DFT results

1. ZrTiSi$_{2}$ (Pmmm, no. 47): PBEsol polycrystalline shear modulus in the Voigt-Reuss-Hill approximation 50.90 GPa, isotropic Young's modulus in the Voigt–Reuss–Hill (VRH) scheme 135.5 GPa, polycrystalline Poisson's ratio ν (Hill average) 0.331, longitudinal acoustic velocity (polycrystalline average) 6.274 km s⁻¹, polycrystalline transverse sound velocity 3.151 km s⁻¹, θ$_{D}$ from the mean sound velocity 419.2 K
2. Y$_{3}$Sc$_{3}$FeSb$_{2}$ (Amm2, no. 38), -1% uniaxial strain parallel to [010]: r2SCAN lattice parameter a 4.086 angstrom, b 13.50 angstrom, lattice constant c 7.941 angstrom, theoretical density 5.315 g/cm3, mean nearest-neighbour (NN) spacing 2.885 angstrom, d$_{min}$(Fe–first shell) 2.646 angstrom
3. Ga$_{4}$P$_{3}$As (P$\bar{4}$m2, no. 115), same cell size and shape as In$_{4}$P$_{3}$As: PBE lowest zone-centre optic mode frequency (negative when imaginary) 67.39 cm⁻¹
4. EuRu$_{4}$Ni$_{5}$Si$_{4}$ (I4/mcm, no. 140): PBE+U net magnetization 0.5 μB per atom
5. YLuF$_{6}$ (P2/m, no. 10): LAK V/N 14 Å³ per atom
6. TaVN$_{2}$ (Pmm2, no. 25), -3% strain along [100], no Poisson relaxation: PBE mean nearest-neighbour (NN) spacing 2.116 angstrom, d$_{min}$(N–first shell) 2.096 angstrom, distance from N to its farthest first-shell neighbor 2.160 angstrom
7. Hf$_{2}$ZrNbO$_{8}$ (Pmm2, no. 25): PBE (remark: doubtful) near-Fermi-level density of states (DOS, window half-width ≈ 0.4 eV) 0.254 states/eV per atom
8. SrPbRu$_{2}$O$_{6}$ (Pmma, no. 51), Pmma site ordering, fraction of unlike pairs = 67%: r²SCAN+rVV10 net magnetization 0.4 μB per atom
9. Fe3P (I-4), -1% uniaxial strain along [001]: PBEsol net magnetization 1.3 μB per atom [lab value: unstrained Fe3P (I-4): saturation moment per atom 1.38 μB]
10. PbSiO$_{3}$ (Pm$\bar{3}$m, no. 221), same cell size and shape as PbGeO$_{3}$: PET-OMAD-S (machine-learned potential) (remark: without LO-TO splitting) highest phonon wavenumber at q = 0 (without LO–TO splitting) 436 cm⁻¹
11. Co$_{2}$Ni$_{2}$SiGe (P3m1, no. 156): WC near-Fermi-level density of states (DOS, window half-width ≈ 0.2 eV) 0.791 states/eV per atom, maximum spin magnetic moment on a single atom 0.000 Bohr magnetons
12. CaH2O2, sheet, +3% biaxial strain in its plane: r2SCAN (remark: without LO-TO splitting) highest phonon wavenumber at q = 0 (without LO–TO splitting) 3860 cm⁻¹
13. SrPbTi$_{2}$O$_{6}$ (Pmm2, no. 25), -2.25% (010) biaxial strain: PBEsol calculated energy band gap 1.9 eV [lab value: Pb0.5Sr0.5TiO3 (alloy): optical gap 3.55 eV (film)]
14. orthorhombic PdSe$_{2}$: r²SCAN+rVV10 V/N 20 Å³ per atom [lab value: volume 21.20 Å³/atom (diffraction)]
15. Au$_2$CdPr (#225), ε$_{biax}$ = +1.5% in the (001) plane: PBEsol (remark: not the ground state) V/N 21 Å³ per atom
16. TaW2Mo (P2/m), +1.5% biaxial strain in the (001) plane: MACE-MPA-0 (machine-learned potential) E$_{strained}$ − E$_{unstrained}$ 10.28 meV/atom, average in-plane stress (tensile positive) 6.497 GPa